Simulation summary

Crystal & Symmetry & Case & Method & Bulk modulus B$_{0}$ [GPa] & lab value \\
\hline
iridium hafnium niobium oxide IrHf$_{2}$NbO$_{8}$ & No. 35 & - & MACE-MPA-0 (machine-learned potential) & 214 & - \\
MgCu4S4Se & R3m & - & PET-OMat-S (machine-learned potential) & 72 & - \\
ordered AlP$_{0.5}$As$_{0.5}$ & No. 160 & - & r²SCAN+D3(BJ) & 85 & - \\
Al3 As2 P1 & No. 156 & - & PBE+D3 & 74 & - \\
rock-salt beryllium selenide & - & - & GFN1-xTB (tight binding) & 100 & BeSe (zinc blende (B3), F-43m): bulk modulus = 92.2 GPa (powder, 300 K) \\
Sc3La & Fm-3m & - & PET-MAD-S 1.6 (machine-learned potential) & 40 & - \\
B1 lead monosulfide & - & relaxed from the rocksalt structure & GGA-PBE & 51 & bulk modulus = 62.2 GPa (galena, single crystal, 298 K, from single-crystal elastic constants) \\
lanthanum lutetium oxide & No. 156 & - & LDA & 150 & - \\
MnRuCo$_{2}$Ni$_{4}$ intermetallic & No. 25 & - & PET-OMat-S (machine-learned potential) & 173 & - \\
yttrium gallium aluminum oxide YGa$_{2}$AlO$_{6}$ & No. 146 & - & SevenNet-l3i5 (machine-learned potential) & 163 & - \\
rock-salt hafnium(III) nitride & No. 225 & at a pressure of 10 GPa & LDA & 352 & HfN (rock salt, Fm-3m) at ambient pressure: bulk modulus = 306 GPa (from single-crystal elastic constants) \\
scandium yttrium aluminum nitride ScYAl$_{2}$N$_{4}$ & No. 6 & - & PET-MAD-S 1.6 (machine-learned potential) & 156 & - \\
LiGaC & F-43m & - & GGA-PBEsol & 131 & - \\
In5 N1 P1 Sb3 & No. 160 & - & PET-MAD-S 1.6 (machine-learned potential) & 51 & - \\
calcium tin titanium oxide Ca$_{2}$SnTiO$_{6}$ & No. 25 & - & GGA-PBE & 93 & - \\
Ag2AlGaSe4 & Aem2 & - & SevenNet-l3i5 (machine-learned potential) & 48 & - \\
ZnSe & Fm-3m & - & GGA-PBE & 71 & ZnSe (F-43m): bulk modulus = 64 GPa \\
MnCo$_{2}$Ni intermetallic & No. 25 & - & PET-OMat-S (machine-learned potential) & 127 & - \\
ordered Si$_{0.5}$Ge$_{0.5}$ & No. 187 & - & PET-OMat-S (machine-learned potential) & 73 & - \\
Al2 As6 Ga5 P1 & No. 160 & - & SevenNet-0 (machine-learned potential) & 64 & - \\
wurtzite aluminium nitride & - & - & GGA-PBE & 194 & bulk modulus = 220 GPa (wurtzite) \\
strontium barium ruthenium oxide SrBaRu$_{2}$O$_{6}$ & No. 123 & - & MACE-MPA-0 (machine-learned potential) & 165 & - \\
sodium cadmium germanide Na$_{2}$CdGe & No. 216 & - & r²SCAN+SOC & 36 & - \\
ReRh intermetallic & No. 123 & - & PET-OMAD-S (machine-learned potential) & 324 & - \\